| crystal | symmetry | system | method | result | expt. |
|---|---|---|---|---|---|
| ZrTaAlC | P63mc | - | HISS+SOC | density of electronic states g(E) within roughly 0.2 eV on either side of the Fermi level 0.256 states/eV per atom | - |
| TiNbZn2 | P4/mmm | +2% uniaxial strain along [100], other dimensions held | PBEsol+SOC | density of electronic states g(E) within roughly 0.2 eV on either side of the Fermi level 0.700 states/eV per atom; average band velocity magnitude at EF 3.688 10⁵ m/s | - |
| FePt | P4/mmm | using the TaPt cell parameters | r2SCAN-L | density of electronic states g(E) within roughly 0.2 eV on either side of the Fermi level 0.771 states/eV per atom; average band velocity magnitude at EF 4.643 10⁵ m/s; degree of spin polarisation around EF -52.46 %; largest local spin magnetic moment μ_spin 3.216 μ_B | FePt (P4/mmm): ordered moment 2.8 μB (for Fe, by neutron diffraction, on a bulk sample) |
| MoNi | P21/m | - | HSE06 | density of electronic states g(E) within roughly 0.2 eV on either side of the Fermi level 0.649 states/eV per atom | - |